Simulation summary

a HfO2(100) slab [P4_2/nmc] (5.3 Å slab) was studied in revPBE, where its conduction band minimum below the vacuum level equals 1.91 eV. Experiment gives HfO2 (phase not stated) an electron affinity of 2.7 eV.
Within GGA-PBEsol, Co2Pd [P-6m2] is found to have an electronic density of states near the Fermi level (within about 0.4 eV) of 1.041 states/eV per atom, a spin polarization near E_F of -65.27 % and a max. atomic spin moment m_s of 1.890 Bohr magnetons.
A neutral As vacancy in Ga4As3P [P-43m] (32-atom cell) was studied in PBE+D3, where its calculated largest gap near E_F equals 0.506 eV and its calculated energy of the lowest unoccupied state relative to the highest occupied state equals 0.000 eV. As measured, Ga4As3P (alloy, F-43m) has a band gap of 1.72 eV (film, photoluminescence).
Within SCAN, a neutral vacant O site (site 3 of 3) in GeSi3O8 [C2/m] (36-atom simulation cell, with respect to the elemental phases) (remark: doubtful: it includes the strain energy of another functional's geometry) is found to have a formation energy of 5.77 eV.